Experimentally, InTe (I4/mcm) has a hole mass of 0.2 m_e (in the basal plane, ARPES). r2SCAN+rVV10 predicts that InTe [C2/m] has a hole mass (along a) of 0.23 m_e, a hole mass (along b) of 1.0 m_e and a hole mass (normal to the ab plane) of 1.8 m_e.
r²SCAN gives NaAlSeS [I212121, No. 24] a hole mass (along c) of 1.1 m_e, a hole mass (along a) of 1.8 m_e and a hole mass (along b) of 3.5 m_e.
r2SCAN+rVV10 predicts that Cs2RbBi [P63/mmc] has a hole mass (in the ab plane) of 1.5 m_e and a hole mass (along c) of 1.9 m_e.
r²SCAN gives SrZn2(AsO4)2 [P21/c, No. 14] a hole mass (at 2° from c) of 6.5 m_e and a hole mass (along b) of 37 m_e.
r2SCAN+U predicts that BiCoSeO6 [P-31c, No. 163] has a hole mass (in the ab plane) of 1.7 m_e and a hole mass (along c) of 0.97 m_e.
r2SCAN+rVV10 predicts that Cs2Cu2HfSe4 [C222, No. 21] has a hole mass (along b) of 1.6 m_e, a hole mass (along a) of 4.1 m_e and a hole mass (along c) of 8.1 m_e.
r²SCAN predicts that Pd2PoO4 [I41/a, No. 88] has a hole mass (in the ab plane) of 0.87 m_e and a hole mass (along c) of 32 m_e.
r2SCAN+rVV10 gives KCaHoBr6 [P-31c] a hole mass (in the ab plane) of 15 m_e and a hole mass (along c) of 1.3 m_e.